- ordered Y2Si1.5Ge1.5 (space group Cm): PET-OMAD-S (machine-learned potential) formation energy -0.8 eV/atom
- Ca2Ir3PtSi4 (space group C222), substitutional Al impurity at the Si site (site 2 of 3), 1 in 12: HSE06 density of states within about 0.4 eV of the Fermi level 0.353 states/eV per atom
- ZrRhPdAu (space group Pmmm): HSE06 density of states within about 0.4 eV of the Fermi level 0.222 states/eV per atom
- HfZr2S4Se2 (space group P3m1), substitutional Lu impurity at the Hf site, 1 in 4: LDA (remark: doubtful: it includes the strain energy of another functional's geometry) substitution energy 0.1 eV
- KAuS3 (space group C2/c), (001) face, 13.8 Å film: r²SCAN ionization energy 5.1 eV
- Rb2PdBr4Cl2 (space group I4/mmm), (101) face, 17.6 Å film: rev-vdW-DF2 ionization energy 6.2 eV
- InGa2TeSe2 (space group P3m1), P substituting for Te (site 2 of 2), 1 in 8: HSE06+D3(BJ) (remark: doubtful) net spin moment of the cell 1 μB
- HfSe2 (space group R-3m): HSE06+D3 calculated band gap 1.1 eV; vs observed: HfSe2 (P-3m1): band gap 1.1 eV
- SrLaAu3 (space group Cmcm), (010) face, 14.3 Å film: r²SCAN+SOC calculated band gap 0.0 eV
- ordered Hg0.75Zn0.25Te (space group R3m), substitutional vanadium impurity at the Zn site, 1 in 4: PBEsol substitution energy 1.4 eV
- MnSn2SbO8 (space group Cmmm): PBEsol density of states within about 0.4 eV of the Fermi level 0.163 states/eV per atom, spin polarisation near the Fermi level 88.48 %, largest spin moment on one atom 3.357 μB
- Ba4MnCuSi6 (space group Fmm2): LDA (remark: not the ground state; doubtful: it includes the strain energy of another functional's geometry) formation energy -0.3 eV/atom
- barium bismuth oxyborate (BaBiBO4) (space group C2/m): HSE06 lattice constant a 13.35 Å, lattice constant b 5.150 Å, lattice constant c 6.574 Å, density 6.294 g/cm³, mean distance to the nearest neighbour 1.764 Å, β of the conventional cell 100.6 °
- TiPdSi (space group Pnma), Mg substituting for Ti, 1 in 8: HSE06 (remark: doubtful: it includes the strain energy of another functional's geometry) substitution energy 1.4 eV
- Sr2CuGa (space group R3m), substitutional Zr impurity at the Sr site (site 1 of 2), 1 in 14: PBEsol substitution energy 1.2 eV
- SrCaGe (space group P31m), substitutional Zr impurity at the Sr site, 1 in 9: r²SCAN calculated gap between filled and empty levels 0.000 eV
- Ti2W5 (space group R-3m): HSE06 formation energy 0.0 eV/atom
- Cs3As2Cl9 (space group P-3m1), substitutional Rb impurity at the Cs site (site 2 of 2), 1 in 6: PBEsol+D3(BJ) (remark: doubtful: it includes the strain energy of another functional's geometry) substitution energy 0.2 eV
- Ta2Ti6Si5Ge3 (space group Pm), Zr substituting for Ta (next to 3 Ge, 5 Si, 2 Ta and 2 Ti), 1 in 4: rev-vdW-DF2 (remark: doubtful: it includes the strain energy of another functional's geometry) substitution energy -0.8 eV
- LaCu2GaGe (space group P4/nmm): PET-MAD-S 1.6 (machine-learned potential) volume 18 Å³/atom
- TaMoReSe6 (space group Cm), two-dimensional crystal, 2 layers: r²SCAN+rVV10 (remark: doubtful) ionization energy 5.2 eV
- La2ZrRh4Sb3 (space group P-4m2), neutral La vacancy, 30-atom cell: HSE06 density of states within about 0.4 eV of the Fermi level 0.519 states/eV per atom
- Al2Se2Te (space group I41md): MS0 mean electron effective mass 0.46 m_e
- SrMnZrN3 (space group P21/m), (001) surface, 14.6 Å film: PBEsol work function 2.8 eV